Computed values

* BaCaO6Sn2 (space group No. 123): HSE06@PBE calculated electronic band gap 2.99 eV
* cubic O$_3$PbTi: PBE (remark: without LO-TO splitting) top zone-centre optical mode 462 cm⁻¹ [experiment: O3PbTi (tetragonal, P4mm): highest zone-centre phonon = 794 cm⁻¹ (single crystal, A1(LO3) mode, Raman)]
* Bi$_2$Sb$_4$Te$_9$ (space group P$\bar{3}$m1), biaxial ε$_∥$ = -4.5%, (0001) plane: HSE06 calculated electronic band gap 0.25 eV
* Al$_5$As$_2$P$_3$ (space group I$\bar{4}$m2), biaxial ε$_∥$ = -1.5%, (110) plane: HSEsol calculated lowest direct bandgap 2.074 eV
* Ga2PN (space group P-4m2), at 8 GPa: r2SCAN+rVV10 volume 14.5 Å3/atom
* InP (space group P6$_3$/mmc): revPBE calculated electronic band gap 0.00 eV [experiment: InP (cubic (-43m), F-43m): band gap = 1.35 eV]
* Be2Ta3 (space group P4/mbm): PBE calculated electronic band gap 0.00 eV [experiment: band gap = 0 eV (tetragonal, a metal, no gap)]
* Bi2FeAlO6 (space group #146), ε_[0001] = -1.5%, uniaxial: PBEsol (remark: not the ground state) net magnetic moment μ 0.50 Bohr magnetons per atom
* Li$_2$MnMo$_3$O$_8$ (space group P6$_3$mc): PBEsol net magnetic moment μ 0.36 Bohr magnetons per atom
* AlLiO$_6$Sn$_2$ (space group R3), biaxial ε$_∥$ = +2.4%, (0001) plane: rigid-ion Morse (force field) volume 10.9 Å3/atom
* ClFPb (space group P6$_3$/mmc), uniaxial [0001] strain of -0.5%: PBEsol calculated lowest direct bandgap 3.273 eV [experiment: unstrained ClFPb (P4/nmm): optical gap = 4.59 eV (single crystal, transmission edge)]
* COZr$_2$ (space group Fd$\bar{3}$m): PBE ρ$_{calc}$ 6.863 g cm⁻³, nearest-neighbor distance averaged over all atoms 2.305 angstrom, a-axis length 9.340 angstrom
* GeNiO$_4$Zn (space group Pnma): PBE+U volume 11.3 Å3/atom
* AsAuLi$_2$Te$_4$ (space group P$\bar{4}$2m), biaxial ε$_∥$ = -1.6%, (110) plane: SevenNet-0 (machine-learned potential) volume 30.7 Å3/atom
* Al$_2$NiRh (space group P4/mmm): LDA D(E) averaged from about 0.2 eV below to about 0.2 eV above E$_F$ 0.402 states/eV per atom, mean carrier speed at the Fermi energy 4.928 10⁵ m/s
* L12 AuCu$_3$ (space group Pm$\bar{3}$m), biaxial ε$_∥$ = -1.6%, (001) plane: PBE volume 13.4 Å3/atom [experiment: unstrained AuCu3 (Pm-3m): volume = 13.08 Å³/atom (diffraction)]
* ClInO, two-dimensional crystal, under an in-plane biaxial strain of +1.2%: PBE+D3(BJ) calculated lowest direct bandgap 2.718 eV
* Bi$_2$KLiO$_6$ (space group R3m): SevenNet-0 (machine-learned potential) volume 15.7 Å3/atom
* K2NiF4-type O$_4$SnSr$_2$ (space group I4/mmm), biaxial ε$_∥$ = -1%, (001) plane: PBEsol volume 14.6 Å3/atom
* CoTi (space group P$\bar{6}$m2): PBEsol a-axis length 2.821 angstrom, ρ$_{calc}$ 6.849 g cm⁻³, nearest-neighbor distance averaged over all atoms 2.486 angstrom
* GeSSe (space group P3m1): RPBE (remark: doubtful: it includes the strain energy of another functional's geometry) formation enthalpy -0.01 eV atom⁻¹
* Al$_4$GaN$_{12}$P$_7$ (space group P3m1): PBEsol lowest optical phonon frequency at Γ (imaginary shown as negative) -699.6 cm⁻¹
* CoCu$_2$Se$_4$Sn (space group C2), biaxial ε$_∥$ = +2%, (001) plane: PBE largest local magnetic moment (spin contribution) 2.069 μ_B, energy difference ΔE with respect to the unstrained lattice 5.655 meV atom⁻¹, average of the two in-plane principal stresses (tension taken as positive) 1.974 GPa
* Se$_3$TeWZr (space group P3m1): r2SCAN+rVV10 calculated electronic band gap 0.00 eV
* Ba$_2$O$_6$TaZr (space group P4/mmm), 5 GPa: r2SCAN D(E) averaged from about 0.2 eV below to about 0.2 eV above E$_F$ 0.187 states/eV per atom
* FeSe (space group P6$_3$mc): PET-OMat-S (machine-learned potential) (remark: not the ground state) Debye temperature from elastic wave velocities 101.7 K [experiment: FeSe (P4/nmm): Debye temperature = 223 K (in the orthorhombic phase below about 90 K, from the low-temperature heat capacity, on a single crystal)]
* Al$_2$Ga$_2$InSb$_5$ (space group R3m): PET-OMat-S (machine-learned potential) formation enthalpy -0.12 eV atom⁻¹
* InGa3Te4 (space group P3m1): PBE+D3(BJ) (remark: doubtful: the gap is so narrow that the bands may be inverted) electron effective mass 0.36 m0
* Pb$_2$SSe (space group Pmm2), uniaxial [010] strain of +0.5%: PBE first-shell S bond distance (max.) 3.221 angstrom, average transverse strain -0.055 %
* AsCuF$_4$ (space group Cmmm), 12 GPa: PBEsol a-axis length 6.405 angstrom, unit cell dimension b 6.426 angstrom, c-axis length 3.441 angstrom, ρ$_{calc}$ 5.030 g cm⁻³, nearest-neighbor distance averaged over all atoms 1.963 angstrom
* Eu$_3$O$_4$Sr (space group Pm$\bar{3}$m): PBEsol+U D(E) averaged from about 0.2 eV below to about 0.2 eV above E$_F$ 0.047 states/eV per atom, DOS spin polarization near E$_F$ 99.99 %, largest local magnetic moment (spin contribution) 6.725 μ_B
* 2H-Se$_2$W, (0001) in-plane biaxial strain of +1.6%, no out-of-plane cell relaxation: PBE+D3(BJ) (remark: without LO-TO splitting) top zone-centre optical mode 301 cm⁻¹ [experiment: unstrained Se2W (P63/mmc): highest zone-centre phonon = 310 cm⁻¹ (resonant Raman scattering)]